First-principles data

When trigonal As2 Ba1 La1 Pd2 (space group P-3m1) is calculated with r²SCAN, the volume per atom is 24.3 Å3/atom.
We ran HSE on rhombohedral Be2 F8 Na2 Sr1 (space group R-3m) and found that its theoretical band gap is 9.34 eV.
When triclinic C10H5ClO3 (space group P-1) (at 2 GPa) is calculated with r2SCAN+D3(BJ)-ATM, the CBM effective mass is 3.85 m₀.
We ran HISS on Nb2Mn3Pt (space group P63/mmc) (remark: doubtful: it relaxed to a cell whose proportions differ from the given one's by over 8%) and found that its density of states N(E) averaged over approximately E_F ± 0.4 eV is 0.492 states/eV per atom.
When orthorhombic ordered Ta0.5Nb0.5As (space group Imm2) (+2.4% biaxial strain in the (001) plane) is calculated with vdW-DF2, the volume per atom is 19.6 Å3/atom.
We ran r²SCAN on Sn2GePb5 (space group Amm2) and found that its volumetric mass density is 7.396 g/cm³, its avg. NN distance r_NN is 2.851 Å, its unit-cell parameter a is 4.732 Å, its b is 9.518 Å, its cell length c is 13.42 Å and its ⟨d_NN⟩ (Pb site, 4-fold coordination) is 2.920 Å.
We ran GGA-PBEsol on trigonal Al2 Mn3 Pd1 Zr2 (space group P3m1) (+0.8% biaxial strain in the (10-10) plane) and found that its volume per atom is 16.1 Å3/atom.
When orthorhombic As1 Cu2 K1 O4 (space group I222) is calculated with HSE, the theoretical lowest direct bandgap is 2.562 eV and the directionally averaged hole effective mass (harmonic mean) is 1.279 m₀.
We ran HSE on L12 Pt3Sn (space group Pm-3m) (+1% uniaxial strain along [111]) and found that its volume per atom is 16.2 Å3/atom. In experiments on unstrained Pt3Sn (Pm-3m), the volume is 16.00 Å³/atom (diffraction).
When tetragonal Ag1 Cu1 F2 S2 Sr2 (space group P-4m2) is calculated with GW (G₀W₀@PBE), the theoretical band gap is 2.18 eV.
We ran PET-OMat-S (machine-learned potential) on tetragonal Cr3 V5 (space group P4/mmm) and found that its bulk modulus B is 197 GPa.
We ran MACE-MPA-0 (machine-learned potential) on hexagonal Co3 Cu1 (space group P-6m2) and found that its enthalpy of formation is 0.06 eV/atom.